Task: estimate the PBE result for BaFe$_{2}$P$_{2}$O$_{8}$(100) [P$\bar{1}$, No. 2] (4.0 Å film).
Answer: avg. NN distance r$_{NN}$ 1.704 Å, slab thickness between the outermost nuclei 3.303 Å and separation of the closest pair of atoms 1.530 Å

Task: estimate the PBE result for the (100) surface of Cd2ZnTe3 [Imm2] (4.5 Å film).
Answer: E$_{vac}$ − E$_{VBM}$ 5.3 eV

Task: estimate the PET-OMAD-S (machine-learned potential) result for HfTi$_{2}$Si$_{3}$C$_{6}$(010) [Cm, No. 8] (4.8 Å film).
Answer: surface energy γ 2.0 J m⁻²

Task: estimate the PBE result for ZrTi$_{2}$TaVN$_{5}$ [Imm2, No. 44].
Answer: net spin moment 0.1 Bohr magnetons per atom

Q: What does vdW-DF2 give for a (100)-oriented film of manganese aluminum germanide (MnAlGe) (about 10 Å thick, with Cr for the outermost Mn)?
A: The E$_{vac}$ − E$_{F}$ is 4.4 eV.

Task: estimate the PBE result for the (10-10) surface of WN [P63/mmc] (9.8 Å film).
Answer: mean density of states in a window of roughly ±0.4 eV centred on E$_{F}$ 0.467 states/eV per atom

Task: estimate the SCAN result for pyrite-type palladium diselenide.
Answer: mean density of states in a window of roughly ±0.4 eV centred on E$_{F}$ 0.561 states/eV per atom

Task: estimate the PBE result for a neutral S vacancy (site 6 of 8) in SnW2MoS8 [P3m1] (36-atom cell).
Answer: mean density of states in a window of roughly ±0.4 eV centred on E$_{F}$ 0.169 states/eV per atom

In experiments on bulk Si (phase not stated), the band gap is 1.12 eV (near room temperature).
Q: What does SCC-DFTB (tight binding) give for silicon-II(001) (6.6 Å film)?
A: The computed band gap is 0.0 eV.

Q: What does PBE+D3(BJ) give for KAgSiO$_{3}$(001) [C2/c, No. 15] (10.0 Å film)?
A: The CBM depth below vacuum is 1.7 eV.

Q: What does r2SCAN give for the point defect Cd$_{Ga}$ (site 2 of 2) in Lu$_{3}$GaO$_{6}$ [R$\bar{3}$, No. 148] (1 in 4)?
A: The substitution energy E$_{sub}$ is 4.5 eV.

Experiment gives bulk CrSi2 (C40, P6222) a band gap of 0.35 eV (single crystal).
Q: What does rSCAN give for the (0001) surface of CrSi2 [P6422] (8.4 Å film)?
A: The computed band gap is 0.0 eV.

Q: What does PBEsol give for the point defect La$_{Gd}$ in A-gadolinium oxide (1 in 12)?
A: The a is 3.720 Å, the c-axis length is 5.852 Å, the average distance from the dopant site to its 7 nearest neighbors is 2.467 Å and the per-atom volume change ΔV/V$_{0}$ is 1.252 %.

Q: What does rev-vdW-DF2 give for the point defect V$_{O}^{×}$ in silica (SiO$_{2}$) [I4/mcm, No. 140] (24-atom cell)?
A: The average displacement of first-nearest-neighbor atoms away from the defect site is -0.049 Å and the maximum host-atom displacement Δr$_{max}$ is 0.085 Å.

Q: What does PBE give for the point defect V$_{Sc}^{×}$ in rocksalt scandium nitride (32-atom cell) (remark: doubtful)?
A: The net spin magnetization integrated over the cell is 1.002 Bohr magnetons.

Q: What does PBEsol give for ZrPtSi$_{2}$(100) [Pmn2$_{1}$, No. 31] (6.1 Å film)?
A: The mean density of states in a window of roughly ±0.2 eV centred on E$_{F}$ is 0.504 states/eV per atom.

Task: estimate the HSE06 result for the point defect Na$_{Li}$ in rocksalt lithium hydride (1 in 27).
Answer: computed width of the largest electronic gap close to E$_{F}$ 4.116 eV and computed ε(lowest unoccupied) − ε(highest occupied) 4.116 eV

Task: estimate the LDA result for spinel MgRh$_{2}$O$_{4}$ [Fd$\bar{3}$m, No. 227].
Answer: ΔE$_{f}$ -1.6 eV atom⁻¹

Task: estimate the PBE result for a (11$\bar{2}$0)-oriented film of scandium diboride (ScB$_{2}$) (about 11 Å thick, with Al for the outermost Sc).
Answer: mean density of states in a window of roughly ±0.2 eV centred on E$_{F}$ 0.263 states/eV per atom

Q: What does PBEsol give for BGaAlSb$_{3}$(11$\bar{2}$0) [P3m1, No. 156] (4.1 Å film)?
A: The computed smallest direct gap is 1.276 eV.

Experimentally, bulk AlH3 (R-3c) has an optical gap of 3.72 eV (powder, UV-vis diffuse reflectance absorption edge).
Q: What does HSE06+D3(BJ) give for the (010) surface of AlH3 [Pnnm] (3.7 Å film)?
A: The computed smallest direct gap is 4.442 eV.

Task: estimate the HSEsol result for bismuth pentafluoride (BiF$_{5}$) [I4/m, No. 87].
Answer: computed ε(lowest unoccupied) − ε(highest occupied) 3.885 eV

Q: What does HSE06@PBE give for Ga$_{3}$P$_{2}$As(11$\bar{2}$0) [P3m1, No. 156] (5.9 Å film)?
A: The E$_{vac}$ − E$_{VBM}$ is 5.7 eV.

Task: estimate the PET-OMAD-S (machine-learned potential) result for In4PN3 [P-43m].
Answer: ΔE$_{f}$ 0.1 eV atom⁻¹